DFT results

Calculations on Al3As3Ga2InP3 (Cm, monoclinic) with HSE06@PBE yield a calculated band gap of 2.08 eV.
With rev-vdW-DF2, we obtain for the (100) surface of orthorhombic PtSi (Pnma) (5.6 Å film) a mean density of states in a window of roughly ±0.2 eV centred on EF of 0.601 states/eV per atom.
As measured, C (P63/mmc) has a work function of 4.8 eV (film, 7 layers, Kelvin probe force microscopy in ultra-high vacuum). With rSCAN, we obtain for an isolated sheet of graphite (C) (P6_3/mmc, hexagonal) (2-layer slab) (remark: doubtful) a vacuum work function of 4.42 eV.
Calculations on Br substituting for S (Br(S)) (site 1 of 2) in Cu2In2S3Se (C2, monoclinic) (on 1 of 12 sublattice sites) with MACE-MPA-0 (machine-learned potential) yield a substitutional energy of 0.36 eV.